Computed values

| crystal | symmetry | system | functional | remark | mean electron effective mass [m_e] | measured |
|---|---|---|---|---|---|---|
| CdSnZnO$_3$ | Pmm2 | - | r2SCAN | - | 0.40 | - |
| rock-salt strontium oxide | Fm$\bar{3}$m | - | r2SCAN | - | 0.51 | electron mass = 0.77 m_e (polaron, Hall mobility) |
| AlBN$_2$ | Cm | (001) biaxial strain, ε = -0.5% | PW91 | - | 0.76 | - |
| ordered Hf$_{0.5}$Zr$_{0.25}$Ti$_{0.25}$O$_2$ | Pmm2 | at a pressure of 3 GPa | PBEsol | doubtful | 2.11 | - |
| ordered In$_{0.5}$Ga$_{1.5}$O$_3$ | Cm | - | PBEsol | - | 0.21 | - |
| NaNbO3 | R3c | - | PBE | - | 1.04 | - |
| ordered MgSn$_{0.25}$Ge$_{0.25}$Si$_{0.5}$N$_2$ | P1 | -2% axial strain in the [001] direction | PBEsol | - | 0.29 | - |
| ScGaZnO$_4$ | R3m | -3% axial strain in the [11$\bar{2}$0] direction | PBE | - | 0.33 | - |
| FeGa$_3$ (iron trigallide) | P4$_2$/mnm | (001) biaxial strain, ε = -1.2% | PBEsol | - | 0.83 | - |
| NaHZr2O5 | Cm | - | PBEsol | - | 1.40 | - |
| ordered Sn$_{0.5}$Si$_{0.5}$O$_2$ | P2 | (010) biaxial strain, ε = +2.4% | r2SCAN | - | 0.49 | - |
| ordered Ge$_{1.5}$Si$_{1.5}$N$_4$ | C2 | with the lattice vectors of Zr$_3$Si$_3$N$_8$ | GLLB-SC | - | 0.25 | - |
| ordered Hf$_{0.5}$Zr$_{0.5}$O$_2$ | Pc | (001) biaxial strain, ε = -0.5% | PBEsol | - | 1.76 | - |
| ordered CdS$_{0.8}$Se$_{0.2}$ | Cm | - | GLLB-SC | - | 0.15 | - |
| LaFeO$_3$ (lanthanum ferrite) | R3m | - | revTPSS | doubtful | 4.61 | - |
| In$_2$BAlN$_4$ | I$\bar{4}$ | (001) biaxial strain, ε = -1% | PBEsol | - | 0.21 | - |
| 8H-zinc sulfide | P6$_3$mc | at a pressure of 2 GPa | PBEsol | - | 0.18 | ZnS (F-43m) at ambient pressure: electron mass = 0.2 m_e (infrared cyclotron resonance in pulsed fields) |
| ZnGe$_2$Sn$_3$O$_6$ | P4mm | - | LDA | - | 0.48 | - |
| GeBi2Sb2Te7 | P3m1 | - | rVV10 | doubtful: the gap is so narrow that the bands may be inverted | 0.11 | - |
| ordered InGa$_{0.5}$Al$_{0.5}$O$_3$ | R3 | (0001) biaxial strain, ε = -1.5% | PBEsol | - | 0.24 | - |
| ZnSe (zinc selenide) | P3m1 | with the lattice vectors of ZnS | GLLB-SC | - | 0.15 | unstrained ZnSe (zincblende, F-43m): electron mass = 0.14 m_e |
| CuTaO3 | Cmcm | - | PBE | - | 1.16 | - |
| ordered Sr$_{0.5}$Ca$_{0.5}$O | P$\bar{6}$m2 | - | r²SCAN+D3(BJ) | - | 0.78 | - |
| ordered Mg$_{0.2}$Cd$_{0.2}$Zn$_{0.6}$S | R3m | - | PW91 | - | 0.17 | - |
| zinc-blende silicon carbide | - | (111) biaxial strain, ε = -3% | GLLB-SC | - | 0.30 | unstrained SiC (zincblende, F-43m): electron mass = 0.31 m_e |
| ordered Sc$_{0.25}$Ga$_{0.25}$Al$_{0.5}$N | P$\bar{4}$2m | - | LDA | doubtful: the result may have an error that comes from the set-up or the analysis | 0.48 | - |
| ordered W$_{0.5}$Mo$_{0.5}$S$_{1.5}$Se$_{0.5}$ | Cm | (100) biaxial strain, ε = +1.5% | r²SCAN+rVV10 | doubtful | 0.54 | - |
| CuP$_2$ (copper diphosphide) | P2$_1$/c | applied [010]–[001] shear of +1.5% | LDA | doubtful | 0.36 | - |
| Y4S5O | Cm | - | PBEsol | - | 0.56 | - |
| ordered PbHf$_{0.5}$Ti$_{0.5}$O$_3$ | Pmm2 | - | PBEsol+U | - | 0.30 | - |
| SnWO$_5$ | Pmc2$_1$ | (100) biaxial strain, ε = -1.6% | PBE | - | 0.71 | - |
| Bi$_5$SbSeTe$_8$ | - | 2D form, -1% equibiaxial in-plane strain | revPBE+D3(BJ) | - | 0.10 | - |